Simulation summary

When Hg2WO4 (mercurous tungstate) [C2/c, no. 15] (temperature: 900, bands: hse06, carriers: holes, doping: 19) is calculated with AMSET (r2SCAN's bands fitted to HSE06's, with spin-orbit coupling), the hole mobility at 900 K (AMSET) is 2 cm2/V·s, the AMSET hole mobility along the second-best axis at 900 K is 1 cm2/V·s, the polar optical phonon (POP) fraction of intrinsic hole scattering at 900 K is 93 %, the hole POP scattering rate at 900 K (undoped crystal) is 739.9 per ps, the AMSET-calculated mobility at 900 K for a hole concentration of 10¹⁹ cm⁻³ is 3 cm2/V·s and the p-type conductivity at p = 10¹⁹ cm⁻³ and 900 K (AMSET) is 4 S/cm.
When CuGeAsSe [R3m] is calculated with DFT-r2SCAN, the Λ50 at 300 K (phonon BTE, r2SCAN) is 126.4 nm and the fractional four-phonon contribution to the inverse lifetime of heat-carrying phonons at 300 K from Boltzmann transport theory at the r2SCAN level is 12.9 %.
We ran DFT-r2SCAN on α-beryllium hydride [Ibam, no. 72] and found that its theoretical min. direct gap is 6.00 eV.
When AgCdCr4Se8 [F-43m, no. 216] is calculated with r2SCAN, with independent particles, the film extinction coefficient at 365 nm is 1.59 and the n_film(365 nm) is 2.86.
When Ca2Ho3Se6 [C2/m] is calculated with r2SCAN+rVV10, the transparency bandwidth above the lowest plasmon energy is 1.86 eV, the spectral bandwidth of optical hyperbolicity is 0.03 eV, the C* (CIE L*C*h) is 9, the lightness index L* is 47, the colour coordinate a* is 0.00 and the colour coordinate b* is -9.
When Gd2Ni2Pb [Cmmm, no. 65] is calculated with DFT-r2SCAN, the formation enthalpy is -0.47 eV atom⁻¹.
Measurements on LiNiPO4 (Pnma) find a refractive index of 1.713 (single crystal, at 632.8 nm, greatest principal value, Brewster angle). When LiNiPO4 [Pnma] is calculated with HSE06, on the structure from r2SCAN+U, of the electrons alone, at long wavelengths, the Δn is 0.024 and the refractive index n is 1.727.
When Si3N4 (P63/m) is measured, the shear modulus is 122 GPa (β) and the Young's modulus is 320 GPa (ceramic, 298 K, hot-pressed, density 3.12 g/cm3). When beta-silicon nitride is calculated with DFT-r2SCAN, the G is 131 GPa and the modulus of elasticity is 336 GPa.
We ran r2SCAN+rVV10 on ScCoSi [Pnma, no. 62] and found that its volume is 14.4 Å³ per atom.
When TiTaN [P3m1, no. 156] is calculated with DFT-PBEsol, the calculated density is 10.67 g cm⁻³, the energy above the lowest-energy combination of other phases is 55 meV per atom and the D(EF) is 0.26 per eV per atom.
When the (110) surface of Cu2MnSn [Fm-3m] is calculated with DFT-r2SCAN, the surface energy per unit area is 0.96 J/m2.
We ran G0W0 from r2SCAN on BeSnSb2 [I-42d] (start: r²SCAN) and found that its smallest direct quasiparticle gap from G0W0 on top of r2SCAN is 0.89 eV and its minimum direct gap minus fundamental gap from G0W0 on top of r2SCAN is 0.19 eV.
We ran DFT-r2SCAN on B20 RuGe (221) [P2_13, no. 198] (remark: may be polar) and found that its surface energy per unit area is 1.90 J/m2.
We ran Boltzmann equation in the hybrid HSE06 on Ga2SiSe [I-42d, no. 122] (temperature: 300) and found that its HSE06-BTE ⟨κl⟩ at 300 K is 10.60 W/(m K), its lattice thermal conductivity along the least conductive direction at 300 K (BTE, HSE06) is 9.96 W/(m K), its ratio of maximum to minimum directional lattice thermal conductivity at 300 K from the Boltzmann transport equation with HSE06 is 1.10, its average phonon linewidth as a percentage of frequency at 300 K from a BTE calculation at the HSE06 level is 0.88 % and its off-diagonal share of the lattice thermal conductivity at 300 K in an HSE06 BTE calculation is 1.31 %.
We ran r2SCAN+rVV10 on Cs2GeSe3 [C2/m, no. 12] and found that its formation enthalpy is -1.07 eV atom⁻¹.
We ran DFT-r2SCAN on YZr4N6 (10-1) [C2/m, no. 12] and found that its surface energy per unit area is 0.99 J/m2.
When K2NiP2 [Cmcm] is calculated with DFT-HSE06, the 300 K lattice thermal conductivity (LTC) along a from the Peierls–Boltzmann equation using HSE06 is 1.29 W/(m K), the b-axis lattice thermal conductivity at 300 K (HSE06, phonon BTE) is 1.02 W/(m K), the c-axis lattice thermal conductivity at 300 K from the Boltzmann transport equation with HSE06 is 1.88 W/(m K), the mean free path above which phonons carry half of the heat at 300 K (Boltzmann transport, HSE06) is 9.3 nm, the direction-averaged LTC in the isotopically pure limit at 300 K (phonon BTE at the HSE06 level) is 1.40 W/(m K) and the proportion of heat-carrying phonon scattering due to 4-phonon interactions at 300 K (Peierls-Boltzmann equation, HSE06 hybrid functional) is 15.5 %.
We ran DFT-r2SCAN on the (11-20) surface of Ba4ZrO6 [R-3c] and found that its surface energy per unit area is 0.65 J/m2.
When BaNiTeO6 [P312] (temperature: 300, mass of: Ba, mass: 40.0) is calculated with Boltzmann equation in r2SCAN+U, with Ba's mass set to 40, the directionally averaged κL at 300 K from the r2SCAN+U phonon BTE with one element's mass altered is 11.36 W/(m K), the largest eigenvalue of the κl tensor at 300 K (Peierls–Boltzmann equation, r2SCAN+U, mass of one species rescaled) is 14.30 W/(m K), the r2SCAN+U BTE phonon thermal conductivity κph in the direction of poorest heat conduction at 300 K, with one element's atomic mass changed is 5.48 W/(m K), the lattice thermal conductivity anisotropy ratio κ_max/κ_min at 300 K (BTE, r2SCAN+U, one element's mass changed) is 2.61, the r2SCAN+U BTE mean phonon thermal conductivity κph at 300 K with no isotope disorder and the mass of one element substituted is 11.53 W/(m K) and the average frequency-normalised phonon broadening at 300 K from Boltzmann transport in r2SCAN+U with a modified mass for one element is 0.82 %.
Experiment gives Ba3V2O8 (R-3m) a band gap of 3.8 eV (powder, diffuse reflectance). We ran DFT-HSE06 on Ba3V2O8 (barium orthovanadate) [R-3m, no. 166] and found that its theoretical Eg is 5.38 eV.
We ran r2SCAN with spin-orbit coupling on Bi3Mo2SbO12 [P1, no. 1] (temperature: 900, doping: 19) and found that its electron conductivity effective mass at 900 K and a carrier concentration of 10¹⁹ cm⁻³ is 2.41 m₀, its power factor S²σ at optimal electron doping at 900 K for a relaxation time of 10 fs is 19.5 μW/(cm K²), its maximum n-type power factor along the best axis at 900 K (τ = 10 fs) is 51.5 μW/(cm K²), its hole conductivity effective mass at 900 K and a carrier concentration of 10¹⁹ cm⁻³ is 8.45 m₀, its p-type PF_max (900 K, τ = 10 fs) is 6.8 μW/(cm K²) and its (S²σ)_max for hole doping along the highest-PF axis (CRTA, τ = 10 fs, T = 900 K) is 15.7 μW/(cm K²).
We ran DFT-r2SCAN on BaLa2O2 [I4/mmm] (no spin) and found that its formation enthalpy is -2.42 eV atom⁻¹.
We ran DFT-r2SCAN on BaBe3O4 [P-62c, no. 190] and found that its bulk elastic modulus is 144 GPa.
When CdGaPS [Pca2_1, no. 29] is calculated with DFT-r2SCAN, the volume is 22.5 Å³ per atom.
When BaCu6P2 [P4/mmm, no. 123] is calculated with DFT-r2SCAN, the bulk elastic modulus is 83 GPa.
When CsSrP [P4/nmm, no. 129] is calculated with DFT-r2SCAN, the bulk elastic modulus is 21 GPa.
We ran DFT-r2SCAN on HfTi6Sn4 [R-3m, no. 166] and found that its volume is 19.4 Å³ per atom.
When MoO(PO4) [Cc] is calculated with Boltzmann equation in the hybrid HSE06, the mean phonon Γ/ω (HSE06, 300 K) is 2.0 %.
We ran Boltzmann equation in r2SCAN, with Li's mass set to 28 on LiY2AlO [P4/mmm] (temperature: 300, mass of: Li, mass: 28.0) (remark: without scattering by electrons; metallic, and in good metals electrons carry most of the heat; the lattice part leaves out scattering by electrons, so may be too high) and found that its r2SCAN lattice thermal conductivity κ_lat in the b direction at 300 K from the Boltzmann transport equation with one element's mass altered is 8.64 W/(m K) and its κL along c at 300 K (r2SCAN BTE, mass of one atomic species changed) is 7.07 W/(m K).
We ran HSE06, with a core hole on Ca2CeO4 [Pbam, no. 55] and found that its HSE06 range of O 1s core-level binding energies over all sites is 0.19 eV.
When SnH4 (stannane) [C2/c, no. 15] is calculated with DFT-HSE06, the theoretical Eg is 5.98 eV.
When Sr2Ti3O8 [Cmmm, no. 65] is calculated with r2SCANh, the theoretical Eg is 2.78 eV.